DFT results

Compound  Symmetry  System  Method  Volume [Å³ per atom]  measured
Nb2C  P-3m1, #164  uniaxially strained by -3.6% along [0001]  MS1  13.7  -
MgZnSn2Se3Te  Cm, #8  -  MACE-MPA-0 (machine-learned potential)  28.7  -
Cs3LaSc2S6  Cm, #8  -  DFT-LDA  26.2  -
Sc4Zr2Bi2ON  I4/mmm, #139  -  HSE06 hybrid DFT  18.3  -
K2ScBO4  I-4, #82  -  optPBE-vdW  14.4  -
Ti2TaPb  P4/mmm  -  r2SCAN meta-GGA  18.7  -
MgNiCuZn  F-43m, #216  pressure: 5 GPa  DFT (PBEsol)  12.4  -
Sc2RuPd  P4/mmm, #123  -  DFT (PBEsol)  16.6  -
Si3C  P-4m2, #115  -0.8% equibiaxial strain in (001)  DFT (PBEsol)  14.4  -
cristobalite-type AlPO4  I-4, #82  -  HSE06 hybrid DFT  16.0  AlPO4 (P3221): volume = 12.88 Å³/atom (298 K, diffraction)
YCu2Sn  Fm-3m  -  r2SCAN meta-GGA  17.9  -
CsRbSnBrCl3I2  C2, #5  -  DFT (PBEsol)  35.3  -
Al2SiSe  I-42d, #122  -  r2SCAN meta-GGA  23.4  -
cubic BaSnO3  Pm-3m  -  sX-LDA  13.4  volume = 13.87 Å³/atom (diffraction)
BaGeAs2O8  C2/m, #12  -1% equibiaxial strain in (001)  HSE06 hybrid DFT  14.0  -
B2PSb  R3m, #160  -  revTPSS  14.7  -